orthorhombic ordered Ga$_{0.5}$Al$_{0.5}$P$_{0.5}$Sb$_{0.5}$ (Pmm2) by PBEsol → V/N 24 Å^3/atom
hexagonal C$_{2}$CrTa (P$\bar{6}$m2), external pressure of 20 GPa by r²SCAN+rVV10 → DOS near E$_{F}$ (about ±0.2 eV) 0.598 states/eV per atom, average v$_{F}$ 3.909 10⁵ m/s
PdAuBi4Sb4 (C222) by LDA → calculated band gap 0.0 eV
orthorhombic VWZr (Imma) by LDA → DOS near E$_{F}$ (about ±0.2 eV) 1.079 states/eV per atom
triclinic NbO$_{6}$SbTi (P$\bar{1}$), +1% equibiaxial strain in (001) by r²SCAN → lattice parameter a 4.897 Å, length of lattice vector b 5.566 Å, lattice parameter c 8.592 Å, theoretical density 5.307 g/cc, mean nearest-neighbor separation 1.903 Å, shortest center-to-vertex distance in the Ti coordination polyhedron 1.786 Å
orthorhombic La$_{3}$N$_{3}$O$_{4}$Ti$_{2}$ (Immm) by HSE03 → calculated lowest direct bandgap 1.938 eV
trigonal ordered CuIn$_{0.5}$Al$_{0.5}$O$_{2}$ (P$\bar{3}$m1), at the lattice parameters of Cu$_{2}$InGaO$_{4}$ by PBE → compression modulus 113 GPa
trigonal C$_{2}$Na$_{2}$Pd (P$\bar{3}$m1) by HSE06 → calculated lowest direct bandgap 1.611 eV [observed: smallest direct gap 2.09 eV (powder, diffuse reflectance)]
cubic MoPtSi (F$\bar{4}$3m) by PBE (remark: without LO-TO splitting) → top zone-centre optical mode 246 cm^-1
rock salt tin antimonide by PW91 → DOS near E$_{F}$ (about ±0.2 eV) 0.463 states/eV per atom, average v$_{F}$ 13.15 10⁵ m/s
monoclinic NbSe$_{5}$Ta (P2/m) by LDA → DOS near E$_{F}$ (about ±0.4 eV) 0.613 states/eV per atom
tetragonal Al$_{2}$NbNi$_{4}$Ti (P4/mmm) by AM05 → DOS near E$_{F}$ (about ±0.2 eV) 0.836 states/eV per atom
simple cubic tin by PBE → DOS near E$_{F}$ (about ±0.4 eV) 0.582 states/eV per atom, Voigt–Reuss–Hill shear modulus 12.73 GPa, E$_{Hill}$ 35.00 GPa, Γ-point frequency of the computational cell's topmost phonon branch 108.7 cm^-1 [observed: Sn (I41/amd): shear modulus 17.2 GPa, Young's modulus 55 GPa (polycrystal, rolled)]
hexagonal HfMoN$_{2}$ (P$\bar{6}$m2), +1% equibiaxial strain in (0001) by PET-MAD-S 1.6 (machine-learned potential) → elastic strain energy 3.579 meV per atom, ⟨σ$_{∥}$⟩ (tension positive) 5.357 GPa
alpha-titanium by PBE (remark: without LO-TO splitting) → top zone-centre optical mode 173 cm^-1
tetragonal ordered Hf$_{0.5}$Ti$_{0.5}$O$_{2}$ (I$\bar{4}$m2) by PBEsol → lattice parameter a 3.878 Å, lattice parameter c 10.03 Å, theoretical density 6.396 g/cc, mean nearest-neighbor separation 1.978 Å, shortest center-to-vertex distance in the Ti coordination polyhedron 1.968 Å, maximum first-shell bond length around titanium 1.975 Å [observed: Hf0.5Ti0.5O2 (Pbcn): density 7.21 g/cm³]
2H-silver gallium oxide (P6$_{3}$/mmc), -1.2% equibiaxial strain in (0001) by PBE → V/N 12 Å^3/atom [observed: unstrained AgGaO2 (Pna21): volume 13.59 Å³/atom (293 K, diffraction)]
cubic ordered Zn$_{0.25}$Hg$_{0.75}$Se (P$\bar{4}$3m) by r²SCAN → longitudinal acoustic velocity (polycrystalline average) 3.189 km/s, shear sound speed (polycrystalline) 1.482 km/s, Debye characteristic temperature from elastic data 164.2 K
tetragonal scandium tantalate (ScTaO$_{4}$) (P$\bar{4}$m2), at the lattice parameters of YTaO$_{4}$ by r²SCAN → calculated lowest direct bandgap 3.235 eV
rhombohedral nickel oxide (NiO) (R$\bar{3}$m) by PBEsol → calculated band gap 0.7 eV [observed: band gap 4.0 eV (powder, O K-edge x-ray emission and absorption)]
trigonal ordered Sn$_{0.5}$Si$_{1.5}$GeC (P3m1) by r²SCAN+rVV10 → calculated band gap 0.0 eV
Ga3O4 (Fd-3m) by r²SCAN → V/N 11 Å^3/atom
trigonal ordered AlP$_{0.5}$As$_{0.5}$ (P3m1), +0.75% equibiaxial strain in (0001) by r²SCAN → elastic strain energy 1.404 meV per atom, ⟨σ$_{∥}$⟩ (tension positive) 1.368 GPa
luzonite Ga$_{0.75}$Al$_{0.25}$As (P$\bar{4}$3m), -1.2% equibiaxial strain in (001) by GFN1-xTB (tight binding) → elastic strain energy 1.766 meV per atom, ⟨σ$_{∥}$⟩ (tension positive) -1.049 GPa